Rb2PdSe2 (space group Immm) by BEEF-vdW => volume 31.4 Å³ per atom
hexagonal In2Bi3Sb (space group No. 187) by DFT-LDA => volume 28.8 Å³ per atom
rutile TiO2 by r2SCAN meta-GGA => volume 10.5 Å³ per atom [observed: volume 10.41 Å³/atom (diffraction)]
tetragonal SrMoF6 (space group No. 87) by SevenNet-0 (machine-learned potential) => volume 21.4 Å³ per atom
orthorhombic CaCu2SiSe4 (space group No. 23) by PET-OMat-S+D3(BJ) (machine-learned potential) => volume 20.8 Å³ per atom
trigonal Co2NiCu (space group No. 156) by r2SCAN meta-GGA => volume 10.8 Å³ per atom
monoclinic Sb2Te5 (space group No. 12) by PBEsol+D3 => volume 32.0 Å³ per atom
monoclinic Sr4PSbICl (space group No. 10) by r2SCAN meta-GGA => volume 35.8 Å³ per atom
K4Sr3CdBi4 (space group I-42m) by PET-OMAD-S (machine-learned potential) => volume 41.7 Å³ per atom
orthorhombic HgS (space group No. 36) by DFT (PBEsol) => volume 25.4 Å³ per atom [observed: HgS (F-43m): volume 25.05 Å³/atom (diffraction)]
rhombohedral Sc4RhAu2Ag (space group No. 166) by SevenNet-0 (machine-learned potential) => volume 19.3 Å³ per atom
BeHgS2 (space group R3m) by MACE-MPA-0 (machine-learned potential) => volume 20.2 Å³ per atom
orthorhombic Hf2O (space group No. 58) by r2SCAN+rVV10 => volume 15.1 Å³ per atom
CrWB8 (space group Pmmm) by MACE-MPA-0 (machine-learned potential) => volume 8.1 Å³ per atom
tetragonal TlInAl2Po4 (space group No. 97) by vdW-DF-cx => volume 32.4 Å³ per atom
tetragonal VCr8 (space group No. 139) by DFT (PBEsol) => volume 11.3 Å³ per atom